Simulation summary

compound	symmetry	case	theory	remark	result	measured
Nd2InAl	P4/mmm	-	PBEsol	-	largest on-site spin moment 3.127 Bohr magnetons; density of electronic states g(E) within roughly 0.4 eV on either side of the Fermi level 3.088 states/eV per atom; spin polarization ratio near the Fermi energy 76.69 %	-
Y2Co3RuSi4	P-4m2	-	PBEsol	doubtful	largest on-site spin moment 0.106 Bohr magnetons	-
KGdSeS	P2/m	-	MGGAC	-	largest on-site spin moment 6.812 Bohr magnetons	-
Ce2CuAgO2S2	P2_1/m	2/2 superlattice	HSE06	-	largest on-site spin moment 0.953 Bohr magnetons	-
MoBO4	I-4	-	OFR2	-	largest on-site spin moment 0.788 Bohr magnetons	-
CsGdSeS	P2/c	2 + 2 superlattice	HSE06	-	largest on-site spin moment 7.020 Bohr magnetons	-
KGdS2	R-3m	-	HSE06	-	largest on-site spin moment 6.864 Bohr magnetons	-
CaCe3Se2S2	Cmmm	1/1 superlattice	TM	-	largest on-site spin moment 0.949 Bohr magnetons	-
RbNdS2	R-3m	-	PBEsol+SOC	-	largest on-site spin moment 2.854 Bohr magnetons; maximum on-site orbital magnetic moment (absolute value) 1.807 Bohr magnetons	-
MnPtS4	C2/m	-	r2SCAN+rVV10	-	largest on-site spin moment 3.204 Bohr magnetons; median photon energy of the optical transitions 2.353 eV	-
CrSCl	-	sheet, two layers, turned 180°, Cl over Cl	rVV10	-	largest on-site spin moment 2.826 Bohr magnetons; bilayer E_bind per unit area 0.311 J m-2	-
TiWCoCu	Pm	-	r2SCAN	doubtful	largest on-site spin moment 1.207 Bohr magnetons	-
zircon-type dysprosium orthovanadate	-	-	TASK	-	largest on-site spin moment 4.827 Bohr magnetons	ordered moment 9 μB (for Dy, 1.85 K)
SrCaVO3	P2/c	2/2 superlattice	HSE06	not the ground state	largest on-site spin moment 2.410 Bohr magnetons	-
Sr2MnZnO2SeS	P3m1	1/1 superlattice	rSCAN	-	largest on-site spin moment 4.269 Bohr magnetons	-
LaGdTa2O8	P2	1/1 superlattice	r2SCAN	-	largest on-site spin moment 6.752 Bohr magnetons	-
CoNi3S4	P-43m	-	HSE06	doubtful	largest on-site spin moment 2.174 Bohr magnetons	-
KRbTiCl5	Pmm2	2 + 2 superlattice	HSE06	-	largest on-site spin moment 0.885 Bohr magnetons	-
NpO2F2 (neptunyl difluoride)	-	sheet	rev-vdW-DF2	-	largest on-site spin moment 1.089 Bohr magnetons	-
Mn2N (dimanganese nitride)	Pnnm	-	HSE06	-	largest on-site spin moment 2.941 Bohr magnetons	Mn2N (orthorhombic, Pbcn): ordered moment 1.6 μB (for Mn, 120 K)
Ag2AlFeCl6I2	P1	2/2 superlattice	r2SCAN	-	largest on-site spin moment 3.829 Bohr magnetons	-
BaSrCuO3	Pmmn	2/2 superlattice	r2SCAN	doubtful	largest on-site spin moment 0.157 Bohr magnetons	-
Sn2MoWO8	Imm2	1 + 1 superlattice	HSE06	-	largest on-site spin moment 2.447 Bohr magnetons	-
CeAuGe	P63mc	-	r2SCAN	-	largest on-site spin moment 0.763 Bohr magnetons	ordered moment 1.05 μB (for Ce, 1.5 K, neutron powder diffraction)
Ti4CrWAl2Ga2	Pm	4 + 4 superlattice	r2SCAN	doubtful: differences from other cells or methods may come from unequal k-meshes, smearings or other settings	largest on-site spin moment 3.579 Bohr magnetons	-
ScFeSiSe	C2/m	2/2 superlattice	HSE06	-	largest on-site spin moment 2.949 Bohr magnetons	-
LaAmI6	P-6	1/1 superlattice	PBEsol	-	largest on-site spin moment 6.172 Bohr magnetons	-
EuCaMgPAs	Cmc21	-	HSE06	-	largest on-site spin moment 6.710 Bohr magnetons	-
Gd2Ir3Rh3C2	R-3m	1/1 superlattice	HSE06	-	largest on-site spin moment 6.881 Bohr magnetons	-
CeCuSi	P6_3/mmc	-	LDA	-	largest on-site spin moment 0.524 Bohr magnetons	ordered moment 1.25 μB (polycrystal, for Ce, 2.5 K, neutron powder diffraction)
MgMnW2O8	P2	1/1 superlattice	PBEsol+U	not the ground state	largest on-site spin moment 4.629 Bohr magnetons	-
B19 TiAu	-	-	LDA (VWN)	doubtful: the result may owe much to the strain of another method's geometry	largest on-site spin moment 0.380 Bohr magnetons	ordered moment 0.15 μB (orthorhombic Pmma, for Ti, neutron diffraction)